r²SCAN gives Sr2AuAl7 (space group P4mm) a lattice constant a of 4.354 Å and a lattice constant c of 11.44 Å.
GGA-PBEsol predicts that W substituting for Mo in Mo2Ru3Ni (space group P-6m2) (25% W) has a lattice constant a of 2.725 Å, a lattice constant c of 12.75 Å, a mean distance from the doped site to its 12 nearest neighbours of 2.711 Å and a change in volume per atom of 0.373 %.
GGA-PBEsol gives Ge_Si (5-fold site) in CaZrFe₄Si₄ (space group #123) (site fraction 1/16) (remark: doubtful: the cells may be in different spin or electronic states, so their differences needn't come from the stated change) a lattice constant a of 3.843 Å, a lattice constant c of 9.591 Å and a change in volume per atom of 0.456 %.
r²SCAN predicts that CsRbC₂ (space group #62) has a lattice constant a of 8.260 Å, a lattice constant b of 5.993 Å and a lattice constant c of 9.511 Å.
GGA-PBEsol predicts that AuAgBiSe3 (space group P21/m) has a lattice constant a of 7.954 Å, a lattice constant b of 4.096 Å, a lattice constant c of 8.892 Å, a density of 8.711 g/cm³, a mean distance to the nearest neighbour of 2.630 Å and a β of the conventional cell of 98.90 °.
GGA-PBEsol predicts that CrHfCN (space group #123) has a lattice constant a of 3.141 Å and a lattice constant c of 4.274 Å.
r²SCAN gives Cs2MoF6 (space group P-3m1) a lattice constant a of 6.270 Å and a lattice constant c of 5.019 Å.
GGA-PBEsol predicts that Rh₂Co₃Ni (space group #156) has a lattice constant a of 2.575 Å, a lattice constant c of 12.20 Å, a density of 10.46 g/cm³, a mean distance to the nearest neighbour of 2.468 Å and a shortest distance between two atoms of 2.412 Å.
r²SCAN gives Cd substituting for Ta in L12 TaRh3 (space group Pm-3m) (1 in 8) a lattice constant a of 3.870 Å, a mean distance from the doped site to its 12 nearest neighbours of 2.783 Å and a change in volume per atom of 0.517 %.
GGA-PBEsol gives B_Ga (site 1 of 3) in InGa₆Sb₇ (space group #1) (site fraction 1/12) a lattice constant a of 6.107 Å, a lattice constant b of 7.479 Å, a lattice constant c of 9.624 Å, a mean distance from the doped site to its 4 nearest neighbours of 2.327 Å and a change in volume per atom of -3.469 %.
r²SCAN predicts that Pd_Pt in Ba₃PtAs₄ (space group #12) (site fraction 1/5) has a lattice constant a of 7.783 Å, a lattice constant b of 16.23 Å, a lattice constant c of 5.128 Å, a mean distance from the doped site to its 4 nearest neighbours of 2.525 Å and a change in volume per atom of 0.131 %.
r²SCAN predicts that In₂GaP₃ (space group #31) has a lattice constant a of 4.063 Å, a lattice constant b of 12.26 Å and a lattice constant c of 5.736 Å.
HSE predicts that PbHfO₃ (space group #46) has a lattice constant a of 5.506 Å, a lattice constant b of 9.874 Å, a lattice constant c of 5.532 Å, a density of 9.579 g/cm³, a mean distance to the nearest neighbour of 2.112 Å and a mean distance from Pb to its 6 nearest neighbours of 2.556 Å.
r²SCAN gives As substituting for Zn in Cu2ZnGeTe4 (space group I-42m) (1 in 4) a lattice constant a of 6.094 Å, a lattice constant c of 11.94 Å, a mean distance from the doped site to its 4 nearest neighbours of 2.813 Å and a change in volume per atom of 1.889 %.
r²SCAN gives P_Se (next to 1 Ag, 2 Al and 1 Sn) in AgAlSnSe₄ (space group #74) (site fraction 1/16) a lattice constant a of 7.713 Å, a lattice constant b of 7.903 Å, a lattice constant c of 10.98 Å, a mean distance from the doped site to its 4 nearest neighbours of 2.479 Å and a change in volume per atom of -0.824 %.
Experimentally, LiNbO3 (R-3) has a = 5.212, c = 14.356 Å (powder, Powder X-ray Rietveld refinement). r²SCAN predicts that ilmenite-type LiNbO3 (space group R-3) has a lattice constant a of 5.210 Å and a lattice constant c of 14.22 Å.
r²SCAN gives S substituting for Cl in Cs2NaFeCl6 (space group I4/mmm) (1 in 18) a lattice constant a of 7.318 Å, a lattice constant c of 10.36 Å, a mean distance from the doped site to its nearest neighbour of 2.070 Å and a change in volume per atom of -0.316 %.
r²SCAN gives Sb_Hg (site 2 of 2) in CuHgSeBr (space group #51) (site fraction 1/8) a lattice constant a of 9.815 Å, a lattice constant b of 4.342 Å, a lattice constant c of 9.823 Å, a mean distance from the doped site to its 2 nearest neighbours of 2.769 Å and a change in volume per atom of 0.015 %.
HSE predicts that Ir_Al in Rh2O3(II)-type Al₂O₃ (site fraction 1/16) has a lattice constant a of 7.035 Å, a lattice constant b of 4.828 Å, a lattice constant c of 4.962 Å, a mean distance from the doped site to its 6 nearest neighbours of 2.034 Å and a change in volume per atom of 1.853 %.
r2SCAN+rVV10 gives NbSnPtS6 (space group P3m1) a lattice constant a of 3.531 Å and a lattice constant c of 17.15 Å.
HSE gives Rb₃BiF₆ (space group #146) a lattice constant a of 6.834 Å and a lattice constant c of 16.91 Å.
r²SCAN gives Co_Si (next to 2 Si and 6 Zr) in ZrSi₂ (space group #15) (site fraction 1/20) a lattice constant a of 3.683 Å, a lattice constant b of 14.82 Å, a lattice constant c of 3.684 Å, a mean distance from the doped site to its 8 nearest neighbours of 2.700 Å and a change in volume per atom of 0.008 %.
r²SCAN predicts that La₃Ag₂Al₇ (space group #166) has a lattice constant a of 5.700 Å and a lattice constant c of 27.05 Å.
r²SCAN gives S_O (2-fold site) in In₆TeO₁₂ (space group #148) (8.33% S-doped) a lattice constant a of 9.837 Å, a lattice constant c of 9.224 Å, a mean distance from the doped site to its nearest neighbour of 2.390 Å and a change in volume per atom of 6.131 %.
r²SCAN gives Y3AlN (space group Pm-3m) a lattice constant a of 4.769 Å.
GGA-PBEsol gives tavorite VPO₄F a lattice constant a of 7.160 Å, a lattice constant b of 7.221 Å and a lattice constant c of 7.175 Å.
r²SCAN gives Zr_V in Ca₃V₂O₈ (space group #12) (site fraction 1/8) a lattice constant a of 10.08 Å, a lattice constant b of 5.566 Å, a lattice constant c of 6.774 Å, a mean distance from the doped site to its 4 nearest neighbours of 1.954 Å and a change in volume per atom of 3.320 %.
GGA-PBEsol gives a (110)-oriented film of Ga₂NP (roughly 9 angstroms thick, using the ordered phase's crystallographic axes) a lattice constant a of 5.745 Å, a lattice constant b of 7.019 Å, a mean distance to the nearest neighbour of 2.004 Å and a height between the outermost atoms of 7.917 Å.
r²SCAN predicts that Nb_Ti in HfTiB₄ (space group #119) (site fraction 1/9) has a lattice constant a of 3.207 Å, a lattice constant c of 10.77 Å, a mean distance from the doped site to its 12 nearest neighbours of 2.433 Å and a change in volume per atom of 0.331 %.
r²SCAN gives As_Si in V₆RhSi (space group #200) (site fraction 1/4) a lattice constant a of 4.719 Å, a mean distance from the doped site to its 12 nearest neighbours of 2.663 Å and a change in volume per atom of 0.403 %.
r²SCAN gives Ge_In (next to 1 P and 3 Sb) in In₂Al₃P₃Sb₂ (space group #160) (site fraction 1/8) a lattice constant a of 4.167 Å, a lattice constant c of 51.35 Å, a mean distance from the doped site to its 4 nearest neighbours of 2.562 Å and a change in volume per atom of -0.931 %.
r²SCAN gives Cd_In in Ta₃In (space group #223) (site fraction 1/8) a lattice constant a of 5.295 Å, a mean distance from the doped site to its 12 nearest neighbours of 2.967 Å and a change in volume per atom of -0.200 %.